Calculated properties

Within SCAN+rVV10, PdO2F [C2221] (on the lattice of NiO2F) is found to have a calculated energy band gap of 0.0 eV.
Within DFT-HSE06, CsGeBiI6 [P312, trigonal] is found to have an electron band mass of 0.61 mₑ.
PdCr2Te4 [C2/m] (on the lattice of PdTi2Te4) was studied in DFT-PBEsol, where its net magnetization equals 0.8 Bohr magnetons per atom.
Zr2Ti2B3 [C2/m, monoclinic] (on the lattice of Zr2Ti2C3) was studied in DFT-r2SCAN, where its average DOS within approximately ±0.2 eV of the Fermi level equals 0.696 states/eV per atom.
Sr2PtNi3 [R-3m, rhombohedral] was studied in DFT-HSE06, where its calculated energy band gap equals 0.0 eV.
HfB12 [Fm-3m, cubic] was studied in DFT-r2SCAN, where its average DOS within approximately ±0.4 eV of the Fermi level equals 0.093 states/eV per atom.
TaRh2 [Immm, orthorhombic] (on the lattice of TaPd2) was studied in DFT-r2SCAN, where its average DOS within approximately ±0.2 eV of the Fermi level equals 1.056 states/eV per atom, its average Fermi velocity equals 3.172 10⁵ m/s, its G_Hill equals 44.46 GPa, its Hill-averaged Young's modulus equals 124.9 GPa, its isotropic Poisson ratio (VRH) equals 0.405 and its vL (polycrystal) equals 4.493 km/s.
CuZrF6 [P-1, triclinic] was studied in SevenNet-l3i5 (machine-learned potential), where its E_f equals -2.9 eV/atom.
Within optB88-vdW, MoSi2-type Cr2Al is found to have an atomic volume of 12 Å3/atom.
Within DFT-r2SCAN, CdSc2HfO6 [P-6m2, hexagonal] is found to have a cell length a of 3.504 Å, a length of lattice vector c of 12.53 Å, a density ρ of 5.939 g/cm^3 and an average distance from each atom to its closest neighbor of 2.048 Å.
Within optB88-vdW, Cs3TaSe4 [I-42m, tetragonal] (at 1.5 GPa) is found to have a harmonic mean of the directional hole effective masses of 1.728 mₑ.
Within DFT-r2SCAN, MgLu3Rh3Cu2 [Amm2, orthorhombic] is found to have a longest center-to-vertex distance in the Rh coordination polyhedron of 2.885 Å.
In2Ga2NSb3 [P4mm] was studied in DFT-PBEsol, where its E_f equals 0.3 eV/atom.
Within DFT-r2SCAN, Cr2AgSe4 [Fd-3m] (spins up-up-down-down) is found to have a net magnetization of 0.0 Bohr magnetons per atom.
Sn2ZrS4Te2 [P-3m1, trigonal] was studied in vdW-DF3-opt2, where its average DOS within approximately ±0.2 eV of the Fermi level equals 0.391 states/eV per atom.
Within DFT-PBEsol, ordered Mg0.2Zn0.8S0.6Se0.4 [Imm2, orthorhombic] is found to have an atomic volume of 21 Å3/atom.
Within v2-sregTM, Ru4IrCoSi2 [P-4m2, tetragonal] is found to have an average DOS within approximately ±0.2 eV of the Fermi level of 0.926 states/eV per atom, a spin polarisation of the electronic states near the Fermi level of -14.71 % and a largest local magnetic moment (spin contribution) of 1.307 μ_B.
pyrite-type GeN2 [Pa-3, cubic] (-3% uniaxial strain along [111]) was studied in evGW@r2SCAN, where its threshold energy for strong absorption (10 per micrometer) equals 5.545 eV, its 589 nm reflectivity equals 16.87 %, its n(589 nm) equals 2.394, its optical constant k at λ = 589 nm equals 0.000, its n(193 nm) equals 2.912 and its optical constant k at λ = 193 nm equals 0.405.
Within DFT-HSE06, MgPb3TeSe3 [P1, triclinic] (on the lattice of MgCd3TeSe3) is found to have a calculated direct band gap of 1.281 eV.
CrTa4NbGe6 [P2/m, monoclinic] was studied in r2SCAN+rVV10, where its average DOS within approximately ±0.4 eV of the Fermi level equals 0.537 states/eV per atom, its spin polarisation of the electronic states near the Fermi level equals 7.27 % and its largest local magnetic moment (spin contribution) equals 3.158 μ_B.
CaAuAs [P63mc, hexagonal] was studied in RPA@r2SCAN (remark: doubtful: it includes the strain energy of another functional's geometry), where its E_f equals -0.9 eV/atom.
SiP2O6F2 [P-3, trigonal] (-0.75% biaxial strain in the (0001) plane) was studied in HSE06+D3, where its electron band mass equals 0.54 mₑ.
NbVReMoB4 [Amm2, orthorhombic] (+0.5% biaxial strain in the (100) plane) was studied in DFT-r2SCAN, where its longest center-to-vertex distance in the Re coordination polyhedron equals 2.447 Å and its ε⊥ (normal to the (100) plane) equals -0.325 %.
Within MACE-MPA-0 (machine-learned potential), ilmenite CdTiO3 [R-3] is found to have an energy relative to the Pna21 phase of -41.21 meV per atom.
Ti2Fe2Rh2SiAl [P-4m2, tetragonal] was studied in BEEF-vdW, where its atomic volume equals 13 Å3/atom.
Within DFT-r2SCAN, LiZr3C2 [P63/mmc] is found to have a density ρ of 4.856 g/cm^3, an average distance from each atom to its closest neighbor of 2.451 Å, a cell length a of 3.334 Å, a length of lattice vector c of 21.64 Å and a Li-site bond length averaged over the 12 nearest neighbours of 3.379 Å.
W2Ta2C3 [C2/m] was studied in BLYP (remark: doubtful: it includes the strain energy of another functional's geometry), where its E_f equals -0.3 eV/atom.
Ru2PtAl3 [Cmmm, orthorhombic] was studied in DFT-PBEsol, where its atomic volume equals 13 Å3/atom.
Within MACE-MPA-0 (machine-learned potential), Fe2Pd3Ni3 [Pmmm, orthorhombic] is found to have a K0 of 178 GPa.
Within DFT-PBEsol, MnLi2SiTe4 [I-42m, tetragonal] (on the lattice of MgLi2SiTe4) is found to have a K0 of 27 GPa.
Within PET-MAD-S 1.6 (machine-learned potential), cubic K2SnCl6 is found to have an atomic volume of 28 Å3/atom. Experimentally, it has a volume of 27.64 Å³/atom (diffraction).
SrPd5Ga2 [Immm, orthorhombic] (+2.4% biaxial strain in the (100) plane) was studied in DFT-HSE06, where its calculated energy band gap equals 0.0 eV.